First-principles data

| Formula | Space group | Case | Method | Remark | Cell volume per atom [Å3/atom] | measured |
|---|---|---|---|---|---|---|
| Co2AuSn | P4/mmm | - | r2SCAN | doubtful: it relaxed to a cell whose proportions differ from the given one's by over 8% | 15.1 | - |
| ScTaFeGe2 | C2/m | - | HSE06 | - | 15.6 | - |
| Sn5Cd2Se3Te4 | Imm2 | - | PET-OMAD-S (machine-learned potential) | - | 27.8 | - |
| SnIn4Te7 | P-3m1 | - | rev-vdW-DF2 | doubtful: two programs disagree under rev-vdW-DF2 | 31.3 | - |
| MoFeIr2 | P4/mmm | +1.2% uniaxial strain along [001] | HSE06 | - | 13.4 | - |
| C6H6IN | P21/m | - | HSE06+D3 | - | 12.3 | - |
| SrPdIn | Pnma | - | PBEsol | - | 24.1 | - |
| MnNi2Ga | P4/mmm | - | LDA | - | 11.3 | - |
| TaB | Cmcm | +0.5% biaxial strain in the (001) plane | r2SCAN | - | 11.3 | unstrained TaB (Cmcm): volume = 11.21 Å³/atom (diffraction) |
| HfNbO4 | P-421m | - | r2SCAN | - | 12.2 | - |
| RuO4 | C2/c | -0.75% uniaxial strain along [100] | MACE-MPA-0+D3(BJ) (machine-learned potential) | - | 15.4 | - |
| beta′-TaRu | - | - | SG4 | - | 15.5 | volume = 15.96 Å³/atom (diffraction) |
| CSe2 | Pbcn | at 6 GPa | HSE06+D3(BJ) | - | 20.4 | - |
| K2HgSiSSe3 | Cm | - | r2SCAN | - | 28.5 | - |
| ordered Cs1.5Rb0.5KBi | P3m1 | - | r2SCAN | - | 52.6 | - |
| CsTlIn2Cl4 | P2/m | - | PET-OMat-S (machine-learned potential) | - | 36.6 | - |